Computed values

Within PBEsol, Ni2CuSn (Fm-3m, cubic) ((111) biaxial strain, ε = -3%) is found to have a calculated Eg of 0.00 eV. Within r2SCAN, Ca2FeO3Cl (P4/nmm, tetragonal) ((001) biaxial strain, ε = +2%) is found to have a calculated Eg of 0.00 eV. Experimentally, unstrained Ca2FeO3Cl (P4/nmm) has a band gap of 2.19 eV (ellipsometry). Within revTPSS, Ag6BiAsO8 (R3, rhombohedral) is found to have a calculated Eg of 0.00 eV. MnFe5GeGa (Amm2, orthorhombic) was studied in r2SCAN, where its calculated Eg equals 0.00 eV. Within PBE0, PbGeAs2 (I-42d, tetragonal) (under 1 GPa) (remark: doubtful: the run may have ended in a false, metastable or unconverged electronic or spin state) is found to have a calculated Eg of 0.27 eV. Zn4S2SeTe (P3m1, trigonal) (+1% axial strain in the [0001] direction) was studied in r2SCAN, where its calculated Eg equals 0.71 eV. NpPt (Cmcm) (+3% biaxial strain in the (001) plane, other dimensions held) was studied in LDA, where its calculated Eg equals 0.00 eV. Within LDA, ZrTi2Se6 (P-31m, trigonal) is found to have a calculated Eg of 0.00 eV. Ca2Ir2Al7Cd (P2/m) (on the lattice of Ba2Ir2Al7Cd) was studied in HSE06, where its calculated Eg equals 0.00 eV. Pb3Zn2Se2Te3 (Imm2, orthorhombic) was studied in MS1 (remark: doubtful: the gap is so narrow that the bands may be crossed or inverted), where its calculated Eg equals 0.08 eV. Ba2HfZrF12 (C222) (+1.5% biaxial strain in the (100) plane) was studied in HSE06, where its calculated Eg equals 8.74 eV. Sc5Ag4Sn (P4/mmm, tetragonal) was studied in r2SCAN, where its calculated Eg equals 0.00 eV.